formula; space group; theory; remark; calculated band-gap energy [eV]; lab value
RbSbO3; P6322; HSE06; -; 4.57; -
Nb14Al6BC7; P63/m; r2SCAN; -; 0.00; -
tetragonal Ba₄₀RuBi₁₆O₁₅; I4mm; HSE06; -; 0.73; -
hexagonal Nb₂ZnC; P6₃/mmc; r2SCAN; -; 0.00; -
rhombohedral Mg₄TeSe₃; R-3m; G0W0 with spin-orbit coupling; -; 1.68; -
tetragonal Tm₂SbTe₃; P-4m2; r2SCAN+rVV10; 4f levels left out; 0.00; -
FrMgSb; P4/nmm; HSE06; -; 1.37; -
ZrCl4; P21/c; HSE06; -; 4.55; -
monoclinic LiAgCaZrF₈; C2; HSE06; -; 5.62; -
hexagonal Hf₂GaN; P6₃/mmc; r2SCAN; -; 0.00; -
Sn3As2Te2S4; R-3m; G0W0 with spin-orbit coupling; -; 0.17; -
rhombohedral Sr₃BiCuTi₃O₁₂; R3c; HSE06; -; 2.17; -
KLiMnAs2O6; P21; r2SCANh; -; 4.18; -
Li2AgMg2In3S8; P-4; r2SCAN; -; 2.13; -
trigonal PdHfS₂; P3m1; HSE06 with spin-orbit coupling; -; 1.38; -
orthorhombic La₂TiO₅; Pnma; evGW0; -; 6.18; -
monoclinic GdSn₂₂SbO₄₈; Cm; HSE06; -; 2.80; -
tetragonal CdMnTe₂; P-4m2; r2SCAN+rVV10; -; 1.94; CdMnTe2 (alloy, F-43m): band gap = 2.1 eV (293 K, optical absorption edge)
monoclinic Zr₂CuAs; P2₁/m; HSE06; -; 0.00; -
trigonal Ba₂N (dibarium nitride); P-3m1; r2SCAN+rVV10; -; 0.00; Ba2N (R-3m): band gap = 0 eV (metallic, no gap)
rhombohedral AlN (aluminum nitride); R-3; HSE06; -; 4.68; AlN (wurtzite, P63mc): band gap = 6.2 eV (300 K, direct)
monoclinic Ca₂HfTiO₆; P2₁/c; HSE06; -; 3.84; -
monoclinic KBa₃ZnTa₃N₈; P2₁/c; HSE06; -; 3.25; -
cubic YIn₁₅N₁₆; I-43m; HSE06; -; 0.81; -
orthorhombic TiTaAl₂; Pmmn; r2SCAN; -; 0.00; -
Ba24YTh6PaS56; Amm2; r2SCAN+rVV10; -; 1.70; -
Rb2SnTe3; P-1; r2SCAN+rVV10; -; 1.34; -
cubic Cu₂NiSi; F-43m; r2SCAN; -; 0.00; -
orthorhombic CaSc₂SiS₂; Cmcm; r2SCAN; -; 0.00; -
orthorhombic WCoP; Pnma; HSE06; -; 0.00; -
Ti4NbSe8; P-3m1; HSE06; -; 0.00; -
orthorhombic CaTa₂O₄; Pmm2; HSE06; -; 2.11; -